How well do first-principles methods describe LiIO3 (P63)?

C12
- calculated, DFT (r2SCAN): 34.2 GPa
- calculated, DFT-PBEsol: 34.72 GPa
- calculated, PET-OMAD-S (machine-learned potential): 38.14 GPa
- lab: 31.84 GPa (hexagonal, single crystal, 298 K, constant electric field)

C44
- calculated, DFT (r2SCAN): 17.7 GPa
- calculated, PET-OMAD-S (machine-learned potential): 33.42 GPa
- calculated, DFT-PBEsol: 22.98 GPa
- lab: 17.83 GPa (hexagonal, single crystal, 298 K, constant electric field)
- lab: 18 GPa (α, hexagonal, single crystal, 293 K, ultrasonic)

Density
- calculated, DFT (r2SCAN): 4.52 g/cm³
- calculated, r2SCAN+D4: 4.63 g/cm³
- calculated, DFT-PBEsol: 4.717 g/cm³
- calculated, r2SCAN+U: 4.52 g/cm³
- calculated, DFT-PBE: 4.333 g/cm³
- calculated, r2SCAN+rVV10: 4.67 g/cm³
- lab: 4.502 g/cm³ (305 K)
- lab: 4.5 g/cm³ (α, hexagonal, 293 K)

Formation energy
- calculated, DFT (LDA): -1.225 eV/atom
- calculated, hybrid DFT (HSE06): -0.874 eV/atom
- calculated, PBE0: -0.88 eV/atom
- calculated, r2SCAN+U: -1.088 eV/atom
- calculated, SevenNet-0 (machine-learned potential): -1.038 eV/atom
- calculated, HSEsol: -0.945 eV/atom
- calculated, r2SCAN+rVV10, corrected for spin-orbit coupling: -1.039 eV/atom
- calculated, r2SCAN0: -0.929 eV/atom
- calculated, DFT-PBEsol: -1.084 eV/atom
- calculated, DFT (r2SCAN): -0.999 eV/atom
- calculated, BLYP: -0.91 eV/atom
- calculated, RPBE: -0.787 eV/atom
- calculated, DFT-PBE: -0.925 eV/atom
- calculated, r2SCAN+rVV10: -1.052 eV/atom
- lab: -122.35 kcal/mol, or -1.0611 eV/atom (formation enthalpy, 298 K)
- lab: -503 kJ/mol, or -1.04 eV/atom (formation enthalpy, 298 K)
- lab: -120.31 kcal/mol, or -1.0434 eV/atom (formation enthalpy, 298 K)

Band gap
- calculated, revPBE+D3: 3.42 eV
- calculated, vdW-DF-C09: 3.13 eV
- calculated, optB88-vdW: 2.52 eV
- calculated, GW (G0W0@PBE): 4.99 eV
- calculated, hybrid DFT (HSE06): 5.16 eV
- calculated, r2SCAN+D3(BJ): 3.67 eV
- calculated, HSE06, corrected for spin-orbit coupling: 5.35 eV
- calculated, DFT-PBEsol: 3.30 eV
- calculated, r2SCAN, corrected for spin-orbit coupling: 4.19 eV
- calculated, GW (G0W0@r2SCAN): 6.26 eV
- calculated, DFT (LDA): 2.63 eV
- calculated, AM05: 2.63 eV
- calculated, PBE0: 5.41 eV
- calculated, SCAN: 3.64 eV
- lab: 4.37 eV (room-temperature experimental gap)
- lab: 4.43 eV (experimental indirect gap at room temperature)

Lattice constant c
- calculated, PBE0: 5.199 Å
- calculated, BLYP: 5.454 Å
- calculated, DFT-PBE: 5.279 Å
- calculated, DFT (r2SCAN): 5.143 Å
- calculated, r2SCAN+D3: 5.063 Å
- calculated, HSEsol: 5.044 Å
- calculated, r2SCAN+rVV10: 5.05 Å
- calculated, r2SCAN+D4: 5.084 Å
- calculated, hybrid DFT (HSE06): 5.211 Å
- calculated, RPBE: 5.656 Å
- calculated, DFT (LDA): 4.899 Å
- calculated, revPBE: 5.572 Å
- calculated, revPBE+D3: 5.082 Å
- calculated, DFT-PBEsol: 5.062 Å
- lab: 5.172 Å (α)